Calculated properties

LaZrSbO<sub>6</sub> (P312); MACE-MPA-0 (machine-learned potential); formation enthalpy: -2.85 eV atom⁻¹
L12 Ni<sub>3</sub>Fe; DFT (LDA); density of states within about 0.2 eV of the Fermi energy: 0.760 states/eV per atom; mean Fermi speed: 2.873 10⁵ m/s; spin polarisation near the Fermi level: -58.44 %; maximum site-projected spin moment: 2.795 Bohr magnetons [measured: ordered moment 2.97 μB (for Fe, neutron diffraction)]
NiCuAs (F-43m); DFT-HSE06 (remark: doubtful: it includes the strain energy of another functional's geometry); formation enthalpy: -0.10 eV atom⁻¹
VMoF6 (R-3), +2.25% uniaxial strain along [11-20], other dimensions held; MACE-MPA-0 (machine-learned potential); energy relative to the unstrained structure: 1.615 meV per atom; tension-positive uniaxial stress: 1.553 GPa
LiHfNO (P-6m2); DFT (LDA); formation enthalpy: -2.38 eV atom⁻¹
GdIr<sub>2</sub>Si<sub>2</sub> (I4/mmm), +1% isotropic strain within the (001) plane; LDA+U; density of states within about 0.4 eV of the Fermi energy: 0.349 states/eV per atom; maximum site-projected spin moment: 6.931 Bohr magnetons
MgCuNiAl (F-43m), on the lattice of MgPtNiAl; DFT-r2SCAN; density of states within about 0.2 eV of the Fermi energy: 0.361 states/eV per atom; mean Fermi speed: 8.686 10⁵ m/s; maximum site-projected spin moment: 0.000 Bohr magnetons; Drude plasma energy ħω_p averaged over directions: 7.324 eV; product of resistivity and electron mean free path, averaged over directions: 8.216 10⁻¹⁶ Ω m²
AcKSe<sub>2</sub> (R-3m), -2% isotropic strain within the (0001) plane; r2SCAN+D3(BJ); calculated band gap E<sub>g</sub>: 2.76 eV
BeMg3S4 (I-42m); DFT-r2SCAN; low-frequency dielectric constant: 6.8
H2InCl5 (P1); PET-OMAD-S+D3(BJ) (machine-learned potential); formation enthalpy: -0.84 eV atom⁻¹
Nb<sub>2</sub>AuC (P6<sub>3</sub>/mmc); PET-OMAD-S (machine-learned potential) (remark: without LO-TO splitting); highest Γ-point phonon frequency: 654 cm⁻¹
Y<sub>2</sub>SiTe (I4<sub>1</sub>/amd); LAK (remark: doubtful: it includes the strain energy of another functional's geometry); formation enthalpy: -1.11 eV atom⁻¹